[optB88-vdW] rhombohedral Cs3K2AuSb2 (cesium potassium gold antimonide) (space group R-3m), (0001)-plane biaxial strain: -1.2%: computed smallest valence-to-conduction band gap at the same k-point = 1.414 eV
[DFT (r2SCAN)] cubic In3AlN4 (indium aluminum nitride) (space group P-43m): computed smallest valence-to-conduction band gap at the same k-point = 0.873 eV
[vdW-DF2] hexagonal SrHgO2 (strontium mercury oxide) (space group P63/mmc), at the lattice parameters of CaHgO2: computed smallest valence-to-conduction band gap at the same k-point = 2.247 eV
[DFT (PBEsol)] trigonal ScAl5N6 (scandium aluminum nitride) (space group P31m), at the lattice parameters of GaAl5N6: computed smallest valence-to-conduction band gap at the same k-point = 4.107 eV
[HSE06+D3(BJ)] rhombohedral AlTe (aluminum telluride) (space group R3m), pressurized to 2 GPa: computed smallest valence-to-conduction band gap at the same k-point = 2.481 eV
[hybrid DFT (HSE06)] zinc-blende CdSe (space group F-43m), ε_biax = +2.4% in the (110) plane, all other strains zero: computed smallest valence-to-conduction band gap at the same k-point = 1.321 eV [measured: unstrained CdSe (sphalerite, F-43m): band gap = 1.7 eV (300 K, direct)]
[DFT-LDA] tetragonal Al2SnSe (aluminum tin selenide) (space group I-42d), (110)-plane biaxial strain: +3%: computed smallest valence-to-conduction band gap at the same k-point = 0.470 eV
[LAK] LiIBr2 (space group P63/mmc), +2% uniaxial strain along [1-100]: computed smallest valence-to-conduction band gap at the same k-point = 1.189 eV
[DFT (r2SCAN)] rock-salt CaO, (111)-plane biaxial strain: -1.6%: computed smallest valence-to-conduction band gap at the same k-point = 4.517 eV [measured: unstrained CaO (NaCl type, Fm-3m): smallest direct gap = 6.88 eV (single crystal, 2 K, direct gap at X point)]
[hybrid DFT (HSE06)] In4AlP5 (space group Imm2): computed smallest valence-to-conduction band gap at the same k-point = 1.804 eV [measured: Al0.2In0.8P (P63mc): band gap = 1.8 eV (nanostructure, 300 K, broad cathodoluminescence peak assigned to the shell)]
[vdW-DF] rhombohedral Na2LiRhCl6 (sodium lithium rhodium chloride) (space group R3): computed smallest valence-to-conduction band gap at the same k-point = 1.754 eV
[MN15] NaAgYInI6 (space group R3), -1% biaxial strain in the (0001) plane: computed smallest valence-to-conduction band gap at the same k-point = 4.806 eV
[HSE12s] Ag2CdSnS4 (space group Pm), +4.5% uniaxial strain along [100]: computed smallest valence-to-conduction band gap at the same k-point = 0.580 eV
[hybrid DFT (HSE06)] triclinic Ag2InAlS2Se2 (space group P1): computed smallest valence-to-conduction band gap at the same k-point = 1.909 eV
[hybrid DFT (HSE06)] tetragonal Pb2SnGeP4 (space group I-4): computed smallest valence-to-conduction band gap at the same k-point = 0.577 eV, reciprocal of the direction-averaged inverse hole effective mass = 0.486 mₑ
[LC-ωPBE] SiC (space group Imm2), +0.8% biaxial strain in the (100) plane: computed smallest valence-to-conduction band gap at the same k-point = 7.783 eV [measured: unstrained SiC (3C, F-43m): smallest direct gap = 6.0 eV (298 K)]
[hybrid DFT (HSE06)] cubic CrSnO4 (chromium tin oxide) (space group P213), at the lattice parameters of WSnO4: computed smallest valence-to-conduction band gap at the same k-point = 3.354 eV
[SCAN0] tetragonal Cs3Ag2Br (cesium silver bromide) (space group P4/mmm): computed smallest valence-to-conduction band gap at the same k-point = 2.115 eV
[hybrid DFT (HSE06)] tetragonal SrCaO2 (strontium calcium oxide) (space group P4/mmm): computed smallest valence-to-conduction band gap at the same k-point = 4.935 eV
[DFT-LDA] monoclinic Sr2Hf3S8 (strontium hafnium sulfide) (space group C2/m), pressurized to 4 GPa: computed smallest valence-to-conduction band gap at the same k-point = 1.541 eV
[r²SCAN50] trigonal CdGe2SeTe2 (space group P3m1) (remark: doubtful: the k-mesh, or the interpolation on it, may be too coarse): computed smallest valence-to-conduction band gap at the same k-point = 2.799 eV
[GW (G0W0 from HSE06)] rhombohedral KNbO3 (space group R3m), +2% biaxial strain in the (11-20) plane, other dimensions held: computed smallest valence-to-conduction band gap at the same k-point = 5.482 eV
[DFT-LDA] cubic TiMnRhGe (titanium manganese rhodium germanide) (space group F-43m) (remark: doubtful: the gap is so narrow that the bands may be crossed or inverted): computed smallest valence-to-conduction band gap at the same k-point = 0.156 eV
[SCAN] AgRhS2 (space group R-3m): computed smallest valence-to-conduction band gap at the same k-point = 1.406 eV